Computed values

With r²SCAN shifted to the HSE06 gap, we obtain for Tl2NiNp3O12 in C2/m a static index of refraction (electronic only) of 2.18, an ε$_∞$ of 4.75, a refractive index at a wavelength of 589 nm of 2.28, an optical birefringence (λ → ∞) of 0.031, a birefringence Δn at 589 nm of 0.049 and a direct-transition absorption onset at α = 1 × 10⁴ cm⁻¹ of 2.60 eV.
Measurements on CoF2 (P42/mnm) find a refractive index of 1.547 (at 589 nm, along c) and an electronic permittivity of 2.25 (rutile, single crystal, in the basal plane, 300 K, infrared reflectivity). Calculations on CoF2 in P42/mnm with r²SCAN+U shifted to the HSE06 gap yield a static index of refraction (electronic only) of 1.54, an ε$_∞$ of 2.38, a refractive index at a wavelength of 589 nm of 1.55, an optical birefringence (λ → ∞) of 0.019, a birefringence Δn at 589 nm of 0.019 and a V-number of 67.
Calculations on triclinic Mg(CH$_2$N$_5$)$_2$·4H$_2$O in P$\bar{1}$ with r²SCAN+rVV10 shifted to the HSE06 gap yield a static index of refraction (electronic only) of 1.65, an ε$_∞$ of 2.71, a refractive index at a wavelength of 589 nm of 1.67, an optical birefringence (λ → ∞) of 0.250, a birefringence Δn at 589 nm of 0.267 and a V-number of 45.
Calculations on monoclinic La$_5$Os$_2$O$_{12}$ in C2/m with r²SCAN shifted to the HSE06 gap yield a static index of refraction (electronic only) of 2.33, an ε$_∞$ of 5.44, a refractive index at a wavelength of 589 nm of 1.97, an optical birefringence (λ → ∞) of 0.502, a birefringence Δn at 589 nm of 1.132 and a direct-transition absorption onset at α = 1 × 10⁴ cm⁻¹ of 1.68 eV.
Experimentally, In0.5Al0.5P (alloy, F-43m) has a refractive index of 2.9251 (film, at 1735.21 nm, spectroscopic ellipsometry at 1.735 µm). With r²SCAN shifted to the HSE06 gap, we obtain for tetragonal ordered In$_{0.5}$Al$_{0.5}$P in P$\bar{4}$m2 a static index of refraction (electronic only) of 2.84, an ε$_∞$ of 8.07, a refractive index at a wavelength of 589 nm of 3.11, an optical birefringence (λ → ∞) of 0.029, a birefringence Δn at 589 nm of 0.020 and a direct-transition absorption onset at α = 1 × 10⁴ cm⁻¹ of 2.52 eV.
Calculations on monoclinic Fr$_2$VSeS$_2$ in C2/m with r²SCAN+rVV10 shifted to the HSE06 gap yield a static index of refraction (electronic only) of 2.12, an ε$_∞$ of 4.49, a refractive index at a wavelength of 589 nm of 2.29, an optical birefringence (λ → ∞) of 0.291, a birefringence Δn at 589 nm of 0.453 and a direct-transition absorption onset at α = 1 × 10⁴ cm⁻¹ of 2.19 eV.
Calculations on tetragonal MnGe$_2$Te$_2$F$_2$ in P$\bar{4}$m2 with r²SCAN shifted to the HSE06 gap yield a static index of refraction (electronic only) of 3.27, an ε$_∞$ of 10.7, a refractive index at a wavelength of 589 nm of 4.46, an optical birefringence (λ → ∞) of 0.445, a birefringence Δn at 589 nm of 0.988 and a direct-transition absorption onset at α = 1 × 10⁴ cm⁻¹ of 2.00 eV.
Calculations on monoclinic CrF$_4$ in C2/c with r²SCAN+U+rVV10 shifted to the HSE06 gap yield a static index of refraction (electronic only) of 1.72, an ε$_∞$ of 2.96, a refractive index at a wavelength of 589 nm of 1.76, an optical birefringence (λ → ∞) of 0.177, a birefringence Δn at 589 nm of 0.202 and a V-number of 24.
Calculations on hexagonal Ba$_3$As$_2$P in P$\bar{6}$2m with r²SCAN+rVV10 shifted to the HSE06 gap yield a static index of refraction (electronic only) of 2.73, an ε$_∞$ of 7.46, a refractive index at a wavelength of 589 nm of 3.00, an optical birefringence (λ → ∞) of 0.446, a birefringence Δn at 589 nm of 0.543 and a direct-transition absorption onset at α = 1 × 10⁴ cm⁻¹ of 1.71 eV.
With r²SCAN shifted to the HSE06 gap + SOC, we obtain for monoclinic K$_5$TlBr$_6$ in C2/m a static index of refraction (electronic only) of 1.72, an ε$_∞$ of 2.95, a refractive index at a wavelength of 589 nm of 1.76, an optical birefringence (λ → ∞) of 0.001, a birefringence Δn at 589 nm of 0.001 and a V-number of 25.
With r²SCAN+U+rVV10 shifted to the HSE06 gap, we obtain for W2OF8 in P1 a static index of refraction (electronic only) of 1.85, an ε$_∞$ of 3.42, a refractive index at a wavelength of 589 nm of 1.99, an optical birefringence (λ → ∞) of 0.389, a birefringence Δn at 589 nm of 0.675 and a direct-transition absorption onset at α = 1 × 10⁴ cm⁻¹ of 1.90 eV.
With r²SCAN+rVV10 shifted to the HSE06 gap, we obtain for trigonal ordered Cs$_{1.5}$K$_{0.5}$AgH$_3$ in P$\bar{3}$m1 a static index of refraction (electronic only) of 1.80, an ε$_∞$ of 3.24, a refractive index at a wavelength of 589 nm of 1.87, an optical birefringence (λ → ∞) of 0.022, a birefringence Δn at 589 nm of 0.026 and a V-number of 15.
With r²SCAN shifted to the HSE06 gap, we obtain for monoclinic NaV$_5$Se$_8$ in Cm a static index of refraction (electronic only) of 3.56, an ε$_∞$ of 12.7, a refractive index at a wavelength of 589 nm of 3.23, an optical birefringence (λ → ∞) of 0.131, a birefringence Δn at 589 nm of 0.284 and a direct-transition absorption onset at α = 1 × 10⁴ cm⁻¹ of 0.96 eV.
Calculations on orthorhombic Rb$_2$MgBrCl$_3$ in Immm with r²SCAN+rVV10 shifted to the HSE06 gap yield a static index of refraction (electronic only) of 1.64, an ε$_∞$ of 2.68, a refractive index at a wavelength of 589 nm of 1.66, an optical birefringence (λ → ∞) of 0.013, a birefringence Δn at 589 nm of 0.014 and a V-number of 47.
With r²SCAN+U+rVV10 shifted to the HSE06 gap, we obtain for triclinic C$_4$H$_{12}$Cu$_3$Mo$_2$N$_2$O$_{10}$ in P$\bar{1}$ a static index of refraction (electronic only) of 1.92, an ε$_∞$ of 3.68, a refractive index at a wavelength of 589 nm of 1.96, an optical birefringence (λ → ∞) of 0.069, a birefringence Δn at 589 nm of 0.088 and a V-number of 26.
When GeO2 (P42/mnm) is measured, the electronic permittivity is 4.4 (along c). When GeO2 (amorphous) is measured, the refractive index is 1.6. When GeO2 (hexagonal, P3121) is measured, the size of the birefringence is 0.04. With r²SCAN shifted to the HSE06 gap, we obtain for monoclinic GeO$_2$ in Cc a static index of refraction (electronic only) of 1.59, an ε$_∞$ of 2.53, a refractive index at a wavelength of 589 nm of 1.61, an optical birefringence (λ → ∞) of 0.027, a birefringence Δn at 589 nm of 0.028 and a V-number of 51.